## BaHCl in P6$_3$/mmc
r²SCAN results
atomic volume: 23.5 Å³/atom
measured: BaHCl (P4/nmm): volume = 23.29 Å³/atom (diffraction)

## tungsten nickel silicide W$_6$Ni$_{16}$Si$_7$ in Fm$\bar{3}$m
PBE results
atomic volume: 11.9 Å³/atom

## double perovskite Ca$_2$TiSiO$_6$
PET-OMAD-S (machine-learned potential) results
atomic volume: 10.1 Å³/atom
measured: volume = 10.17 Å³/atom (diffraction)

## GaB$_3$N$_2$P$_2$ in P3m1
LDA results
atomic volume: 10.0 Å³/atom

## ScInAl2N4 in P3m1, at 3 GPa
r²SCAN results
atomic volume: 12.4 Å³/atom

## niobium nickel silicide NbNiSi$_4$ in F222, under 6 GPa pressure
optB88-vdW results
atomic volume: 13.7 Å³/atom

## Y$_2$Se$_2$Te in I$\bar{4}$m2
PBEsol results
atomic volume: 32.8 Å³/atom

## barium titanium oxide BaTiO$_3$ in Amm2, biaxially strained by -0.8% in the (001) plane
rigid-ion Morse (force field) results
remark: doubtful
atomic volume: 12.7 Å³/atom
measured: unstrained BaTiO3 (Amm2): volume = 12.85 Å³/atom (diffraction)

## fluorite-type PtSn$_2$
LDA results
atomic volume: 22.1 Å³/atom
measured: volume = 22.25 Å³/atom (diffraction)

## Sr3ZrHfTiO9 in Amm2, at 6 GPa
rev-vdW-DF2 results
atomic volume: 13.1 Å³/atom

## Ge3Si7 in Imm2
GFN1-xTB (tight binding) results
atomic volume: 22.7 Å³/atom

## In$_2$AuSn intermetallic in P$\bar{3}$m1
PBE results
atomic volume: 26.7 Å³/atom

## Ru$_3$Pt intermetallic in Imm2
PET-OMAD-S (machine-learned potential) results
atomic volume: 13.7 Å³/atom

## 6H-SiC in P6$_3$mc, biaxially strained by +1.2% in the (11$\bar{2}$0) plane
PET-OMat-S (machine-learned potential) results
atomic volume: 10.7 Å³/atom
measured: unstrained SiC (6-layer polytype, P63mc): volume = 10.36 Å³/atom (diffraction)

## nevskite (BiSe), biaxially strained by -2.4% in the (0001) plane
GFN1-xTB (tight binding) results
atomic volume: 26.3 Å³/atom
measured: unstrained BiSe (Fm-3m): volume = 26.87 Å³/atom (diffraction)

## ordered Mg$_{0.75}$Zn$_{0.25}$O in Cm
LDA results
atomic volume: 11.7 Å³/atom

## CsRbSCl$_6$ in I$\bar{4}$m2
PBEsol results
atomic volume: 27.9 Å³/atom

## cuprite-type Ag$_2$O
r²SCAN results
atomic volume: 17.9 Å³/atom
measured: volume = 17.50 Å³/atom (diffraction)

## ReVMo₂S₈ in P6̄m2, +2% (0001) biaxial strain
PBE+D3(BJ) results
atomic volume: 17.5 Å³/atom

## RbZn$_2$BO$_3$F$_2$ in R32
SevenNet-l3i5 (machine-learned potential) results
atomic volume: 17.9 Å³/atom

## tantalum molybdenum nitride TaMoN$_2$ in P3m1, uniaxially strained by +1% along [0001]
PBEsol results
atomic volume: 10.3 Å³/atom

## ordered LiTa$_{0.5}$Nb$_{0.5}$O$_3$ in R3, biaxially strained by +2% in the (0001) plane
PBEsol results
atomic volume: 10.8 Å³/atom

## ordered InP$_{0.5}$As$_{0.5}$ in P3m1, P3m1 ordering, 50% unlike pairs
PET-OMat-S (machine-learned potential) results
atomic volume: 28.0 Å³/atom

## AgCuNiSn in F-43m, +1% biaxial strain in the (001) plane
PW91 results
atomic volume: 15.5 Å³/atom

## CdHgTe2 in P3m1
revPBE results
atomic volume: 37.7 Å³/atom

## aluminum tantalum oxide AlTaO$_4$ in C2/m, biaxially strained by -2.4% in the (001) plane
PBEsol results
atomic volume: 11.4 Å³/atom
measured: unstrained AlTaO4 (C2/m): volume = 11.73 Å³/atom (diffraction)

## ordered Hf$_{0.25}$Ti$_{0.75}$O$_2$ in Cmmm, biaxially strained by +1.5% in the (010) plane
PET-OMat-S (machine-learned potential) results
atomic volume: 11.5 Å³/atom

## strontium chromium aluminum oxide Sr$_2$CrAl$_3$O$_8$ in P2$_1$
PBE+U results
atomic volume: 14.3 Å³/atom

## Ru11Rh in Pmm2
rVV10 results
atomic volume: 14.1 Å³/atom

## alpha-Ga$_2$O$_3$, biaxially strained by -2% in the (0001) plane
PBEsol results
atomic volume: 9.5 Å³/atom
measured: unstrained Ga2O3 (C2/m): volume = 10.44 Å³/atom (273 K, diffraction)

## NbIrAl$_2$ intermetallic in I$\bar{4}$m2
r²SCAN results
atomic volume: 15.4 Å³/atom

## ordered MgS$_{0.5}$Se$_{0.5}$ in R3m
PBE results
atomic volume: 24.9 Å³/atom